Computed values

In the lab, MoSSe (P3m1) shows an optical gap of 1.78 eV (film, 1 layer, 0 K, photoluminescence of the neutral exciton).
Q: What does HSE06@PBE give for an atomically thin sheet of monoclinic MoSSe (space group Pm, No. 6) (2 layers)?
A: The calculated bandgap is 1.48 eV.

Task: estimate the PBEsol result for NaAgPdH4 (space group I-4m2).
Answer: calculated bandgap 0.00 eV

When LaAlO3 (R-3c) is measured, the band gap is 5.6 eV (single crystal, optical measurement).
Task: estimate the PBEsol result for rhombohedral LaAlO3 (space group R-3c, No. 167).
Answer: calculated bandgap 3.95 eV

Q: What does PW91 give for the (0 1 0) wolframite InTaO4 surface (5.8 Å film)?
A: The calculated bandgap is 2.61 eV.

Q: What does PBEsol give for the (0 1 0) orthorhombic IrPtSi2 surface (space group Pmc2_1, No. 26) (12.0 Å film)?
A: The calculated bandgap is 0.00 eV.

Task: estimate the PBEsol result for orthorhombic HfGeO4 (space group Cmmm, No. 65).
Answer: calculated bandgap 1.58 eV

Task: estimate the HSE06 result for monoclinic Sr4Mg2P3Cl3 (space group C2/m, No. 12).
Answer: calculated bandgap 0.61 eV

As measured, Mo0.5Ru0.5 (alloy) has a band gap of 0 eV (a metal, no gap).
Task: estimate the r2SCAN+SOC result for hexagonal MoRu (space group P-6m2, No. 187).
Answer: calculated bandgap 0.00 eV